Computed values

Within LDA, trigonal ZnMg2PAs [#156] is found to have a second-order elastic constant C33 of 117.8 GPa and a second-order elastic constant C44 of 34.87 GPa.
tetragonal Cd3S2Se [#119] was studied in PBEsol, where its second-order elastic constant C33 equals 70.61 GPa, its second-order elastic constant C44 equals 24.49 GPa, its Voigt-Reuss-Hill Poisson ratio ν_VRH equals 0.370, its polycrystalline longitudinal sound velocity equals 3.966 km s⁻¹, its isotropic aggregate V_S equals 1.802 km s⁻¹ and its θ_D from elastic constants equals 204.4 K.
trigonal AlIn2P3 [#156] was studied in LDA, where its second-order elastic constant C33 equals 145.2 GPa, its second-order elastic constant C44 equals 33.18 GPa, its Voigt-Reuss-Hill Poisson ratio ν_VRH equals 0.286, its empirically predicted hardness H_V equals 5.721 GPa, its polycrystalline longitudinal sound velocity equals 5.510 km s⁻¹ and its isotropic aggregate V_S equals 3.014 km s⁻¹.
tetragonal magnesium monoxide (MgO) [#136] was studied in LDA, where its second-order elastic constant C33 equals 222.5 GPa, its second-order elastic constant C44 equals 46.24 GPa and its Voigt-Reuss-Hill Poisson ratio ν_VRH equals 0.364. When MgO (cubic, Fm-3m) is measured, the Poisson's ratio is 0.18.
hexagonal zirconium(III) nitride (ZrN) [#194] was studied in PBEsol, where its second-order elastic constant C33 equals 542.8 GPa, its second-order elastic constant C44 equals 121.9 GPa, its Voigt-Reuss-Hill Poisson ratio ν_VRH equals 0.253, its polycrystalline longitudinal sound velocity equals 7.995 km s⁻¹, its isotropic aggregate V_S equals 4.597 km s⁻¹ and its θ_D from elastic constants equals 667.6 K. As measured, ZrN (B1, Fm-3m) has a Debye temperature of 515 K (calorimetric, computed per mole of metal atoms only, low-temperature specific heat). As measured, ZrN (Fm-3m) has a Poisson's ratio of 0.26.
Within r²SCAN, trigonal ordered AlP0.25As0.5Sb0.25 [#156] is found to have a second-order elastic constant C33 of 155.3 GPa, a second-order elastic constant C44 of 33.28 GPa, a Voigt-Reuss-Hill Poisson ratio ν_VRH of 0.259, an empirically predicted hardness H_V of 6.227 GPa, a polycrystalline longitudinal sound velocity of 5.952 km s⁻¹ and an isotropic aggregate V_S of 3.394 km s⁻¹.
Within PBEsol, hexagonal cadmium(II) sulfide (CdS) [#186] (using the CdSe cell parameters) is found to have a second-order elastic constant C33 of 64.65 GPa, a second-order elastic constant C44 of 17.21 GPa, a Voigt-Reuss-Hill Poisson ratio ν_VRH of 0.247, a polycrystalline longitudinal sound velocity of 3.686 km s⁻¹, an isotropic aggregate V_S of 2.137 km s⁻¹ and a θ_D from elastic constants of 231.8 K. As measured, unstrained CdS (P63mc) has a longitudinal speed of sound of 4.47 km/s and a Debye temperature of 215 K (from elastic constants, low-temperature limit, T = 0). As measured, unstrained CdS (hexagonal, P63mc) has a C33 of 93.8 GPa (single crystal, constant electric field) and a Poisson's ratio of 0.38 (293 K, polycrystal average from single-crystal data). As measured, unstrained CdS (hexagonal, point group 6mm, P63mc) has a transverse speed of sound of 1800 m/s (single crystal, shear mode). As measured, unstrained CdS (wurtzite, P63mc) has a C44 of 14.58 GPa (single crystal, 300 K, adiabatic).
Within LDA, rhombohedral Bi3SbS6 [#160] is found to have a second-order elastic constant C33 of 54.60 GPa, a second-order elastic constant C44 of 34.35 GPa and a Voigt-Reuss-Hill Poisson ratio ν_VRH of 0.238.
Within PBEsol, tetragonal ordered Al0.5Ga0.5N [#123] is found to have a second-order elastic constant C33 of 398.4 GPa, a second-order elastic constant C44 of 254.4 GPa, a Voigt-Reuss-Hill Poisson ratio ν_VRH of 0.203, a polycrystalline longitudinal sound velocity of 9.200 km s⁻¹, an isotropic aggregate V_S of 5.614 km s⁻¹ and a θ_D from elastic constants of 891.8 K.
NaCuSe [P4/nmm] was studied in r²SCAN, where its second-order elastic constant C33 equals 72.94 GPa, its second-order elastic constant C44 equals 22.94 GPa, its Voigt-Reuss-Hill Poisson ratio ν_VRH equals 0.286, its polycrystalline longitudinal sound velocity equals 3.993 km s⁻¹, its isotropic aggregate V_S equals 2.188 km s⁻¹ and its θ_D from elastic constants equals 273.2 K.
Within rVV10, tetragonal CdPbPF [#129] is found to have a second-order elastic constant C33 of 68.25 GPa, a second-order elastic constant C44 of 6.48 GPa and a Voigt-Reuss-Hill Poisson ratio ν_VRH of 0.383.
NaCu3OS [R3m] was studied in PBE+U+D3, where its second-order elastic constant C33 equals 89.22 GPa, its second-order elastic constant C44 equals 4.05 GPa, its Voigt-Reuss-Hill Poisson ratio ν_VRH equals 0.449, its polycrystalline longitudinal sound velocity equals 3.538 km s⁻¹, its isotropic aggregate V_S equals 1.078 km s⁻¹ and its θ_D from elastic constants equals 139.1 K.